Simulation summary

Compound	Symmetry	System	Method	Theoretical band gap [eV]	measured
ZnCdTe2	#115	-	PBEsol0	2.31	-
hexagonal ZnTe	#186	-	DFT (LDA)	1.41	ZnTe (P63mc): band gap 2.3 eV (nanostructure, micro-photoluminescence of single nanowires at room temperature)
AgSrP	#194	-	HSE06@PBE	1.01	-
GaAs	-	uniaxial strain ∥ [110]: -1.5%, transverse dimensions constant	GW (G0W0@PBEsol)	1.35	unstrained GaAs (zincblende, F-43m): band gap 1.42 eV (300 K, spectroscopic ellipsometry)
Mg2SrN2	#164	uniaxial strain ∥ [11-20]: -0.8%	HSE06@PBE	2.99	-
Sr2NH	#166	uniaxial strain ∥ [11-20]: +2.4%, transverse dimensions constant	PBE+D4	1.77	-
ZnMgTe2	#115	+1% isotropic strain within the (001) plane	DFT-HSE06	2.42	-
rock-salt AgBr	-	6 GPa	DFT-HSE06	1.87	AgBr (Fm-3m) at ambient pressure: band gap 2.5 eV (powder, UV-vis diffuse reflectance)
AlAgSi	#129	-	PBE+D3(BJ)	0.00	-
MgCa3O4	#221	-	mBJ	5.64	-
PdHfSi	#216	-	HSE03	0.84	-
chalcopyrite GaLiTe2	#122	-	PBE0	3.18	band gap 2.31 eV (chalcopyrite)
VTa3C4	#65	constrained to the Ta3NbC4 lattice	DFT-PBE	0.00	-
antifluorite Na2S	Fm-3m	+2% biaxial strain in the (001) plane	DFT-PBE	2.42	-
wurtzite BeO	P63mc	-	GW (G0W0@PBEsol)	10.38	band gap 10.6 eV (wurtzite)
CaSrO2	#123	-	GW (G0W0@PBE)	5.20	-
CsAu	Pm-3m	+1% biaxial strain in the (001) plane	rSCAN	1.22	unstrained CsAu (CsCl type, Pm-3m): optical gap 2.6 eV (298 K)
LaRu2Si2	I4/mmm	-	DFT (LDA)	0.00	band gap 0 eV (ThCr2Si2 type, a metal, no gap)
GeSiO4	#65	-	GW (G0W0@PBE)	5.64	-
T2-Al2MgC2	-	-	HSE06@PBE	2.47	-
wurtzite AlN	P63mc	-1.5% uniaxial strain along [1-100]	DFT-PBEsol	4.21	unstrained AlN (hexagonal, P63mc): band gap 6.3 eV
SnAg2Cu	#225	-	DFT (LDA)	0.00	-
ScGaN2	R-3m	at 16 GPa	DFT-PBEsol	1.30	-
3C-SiC	-	(001) in-plane biaxial strain of -3.6%, no out-of-plane cell relaxation	HSE06@PBE	2.02	unstrained SiC (F-43m): band gap 2.3 eV